crystal, space group, system, observed, theory, remark, result
Bi2 La2 O2 S3 Se1, -, two-dimensional crystal, -, MACE-MPA-0 (machine-learned potential), -, ΔH_f -1.8 eV/atom
Ga3NAs2, P3m1, "(11-20) surface, 3.7 Å film", -, LDA, -, ionization potential (IP) 5.7 eV
PbHgSe2, R3m, "sheet, 2 layers", -, HSE06@PBE, -, calculated energy gap 0.8 eV
Cs2SiF6, Fm-3m, "Ge substituting for Si, 1 in 4", -, r²SCAN, -, lattice parameter a 8.909 Å; average distance from the dopant site to its 6 nearest neighbors 1.807 Å; relative variation of the volume per atom 0.799 %
Mo2 S3 Te1, "P2₁/m, No. 11", "two-dimensional crystal, 1L", -, LDA, -, calculated energy gap 1.4 eV
In1 N3 Sc1 Y1, "C2/m, No. 12", "(100) slab, 4.9 Å thick layer", -, PET-OMat-S (machine-learned potential), -, surface energy σ 2.4 J m-2
Li4 P1 Sb3 Zn4, "P4̄3m, No. 215", -, -, PET-MAD-S 1.6 (machine-learned potential), -, modulus of rigidity (Hill average) 34.43 GPa; VRH Young's modulus 83.16 GPa; highest zone-center phonon frequency of the computed cell 354.6 cm⁻¹; enthalpy of mixing ΔH_mix from the F4̄3m end members LiZnP and LiZnSb 27.28 meV per atom; Poisson's ratio (Hill) 0.207; longitudinal wave velocity of the polycrystalline aggregate 4.398 km/s
Ba1 S1, "P6₃/mmc, No. 194", "(112̄0) slab, 8.7 Å thick layer", "Ba1 S1 (cubic, Fm-3m): electron affinity 0.84 eV (800 K)", WC, -, electron affinity (EA) 1.8 eV
C3 Hf2 Zr1, "Immm, No. 71", "(001) slab, 19.5 Å thick layer", -, r²SCAN, -, work function φ 3.5 eV
NbWSTe3, P3m1, "As substituting for Te (site 3 of 3), 1 in 12", -, rev-vdW-DF2, -, "near-Fermi-level density of states (DOS, window half-width ≈ 0.4 eV) 0.525 states/eV per atom"
MgZnSnO4, Pmc21, -, -, PBE, -, crystallographic density D_x 5.377 g cm⁻³; mean NN distance 1.982 Å; lattice parameter a 3.204 Å; lattice constant b 5.194 Å; cell length c 10.11 Å; average distance from Mg to its 6 nearest neighbors 2.170 Å
Ni1 Si2 Ti1, "Pmn2₁, No. 31", "(100) slab, 9.5 Å thick layer", -, PBE, -, mean NN distance 2.406 Å; vertical distance between the film's topmost and bottommost nuclei 7.904 Å; closest atom–atom distance 2.313 Å
NiCuAl2, P4/mmm, "(110) surface, 8.3 Å film", -, WC, -, "near-Fermi-level density of states (DOS, window half-width ≈ 0.2 eV) 0.375 states/eV per atom"
NiSi, Pmmn, "(001) surface, 14.0 Å film", -, PBEsol, -, "near-Fermi-level density of states (DOS, window half-width ≈ 0.2 eV) 0.406 states/eV per atom"
PdAu, R-3m, "Ni substituting for Pd, under +1% of biaxial strain in the (0001) plane ({111} on the underlying cubic axes), 1 in 16", -, PET-OMat-S (machine-learned potential), -, ΔE_sub 0.5 eV
Al2 As5 B3, "C2, No. 5", "(100) slab, 12.4 Å thick layer", -, PBEsol, -, ionization potential (IP) 4.5 eV
As4 Ga5 Sb1, "Imm2, No. 44", "(100) slab, 6.1 Å thick layer", -, PET-OMat-S (machine-learned potential), -, surface energy σ 0.5 J m-2
Na2 Nb1 O6 Ta1, "P4/m, No. 83", -, -, LDA, -, reciprocal of the direction-averaged inverse hole effective mass 1.612 m_e
As1 In3 P2, "Cmc2₁, No. 36", -, -, PBEsol, -, crystallographic density D_x 5.068 g cm⁻³; mean NN distance 2.559 Å; lattice parameter a 12.59 Å; lattice constant b 7.271 Å; cell length c 6.890 Å; average distance from In to its 4 nearest neighbors 2.575 Å
zinc-blende AlP, "F4̄3m, No. 216", "(110) slab, 7.8 Å thick layer", "bulk AlP (F-43m): band gap 2.45 eV (300 K, indirect absorption edge)", HSE06, -, calculated energy gap 2.2 eV
Al1 Cu1 In1, -, "(110) slab, thickness ≈ 9 Å", -, PBE, -, calculated energy gap 0.0 eV
Cd1 Hg1 S5 Zn3, "R3m, No. 160", -, -, Stillinger-Weber (force field), -, stiffness matrix element C44 25.36 GPa
Ge2 Sb2 Te5, "Cm, No. 8", "(010) slab, 9.0 Å thick layer", "Ge2 Sb2 Te5 (metastable rock salt, Fm-3m): work function 5.1 eV (film, (111) face, laser photoemission)", AM05, doubtful, work function φ 4.5 eV
Nb2CTe, Imm2, "(100) surface, 8.0 Å film", -, PBEsol, -, "near-Fermi-level density of states (DOS, window half-width ≈ 0.2 eV) 0.609 states/eV per atom"
graphite (C), P63/mmc, "sheet, 1 layer", -, r2SCAN+rVV10, -, cleavage energy E_cl 0.4 J m-2
Au2 In3 Sn1, "R3m, No. 160", "(112̄0) slab, 4.6 Å thick layer", -, PBEsol, -, "near-Fermi-level density of states (DOS, window half-width ≈ 0.2 eV) 0.489 states/eV per atom"
Ge1 N2 Zn1, "R3m, No. 160", "(112̄0) slab, 4.8 Å thick layer", -, LDA+U, doubtful: it includes the strain energy of another functional's geometry, surface energy σ 1.8 J m-2
marcasite FeTe₂, "Pnnm, No. 58", "(010) slab, 6.2 Å thick layer", -, PBE, doubtful, "near-Fermi-level density of states (DOS, window half-width ≈ 0.2 eV) 0.793 states/eV per atom"
Al3 As6 Ga2 In1, "Cm, No. 8", -, -, PBE+D4, -, cell volume per atom 24 Å³/atom
Nb1 S3 Se1 W1, "Cm, No. 8", "two-dimensional crystal, 1L", -, LDA, -, "near-Fermi-level density of states (DOS, window half-width ≈ 0.2 eV) 0.461 states/eV per atom"
HfTaCr4N6, P3m1, -, -, r²SCAN, not the ground state, "near-Fermi-level density of states (DOS, window half-width ≈ 0.4 eV) 0.369 states/eV per atom; spin polarization P close to the Fermi level 23.50 %; largest on-site spin moment 2.059 Bohr magnetons"
Al3 As1 P2, -, "(100) slab, ~8 Å thick ({110} of the parent cubic lattice)", -, PBE, -, calculated energy gap 1.3 eV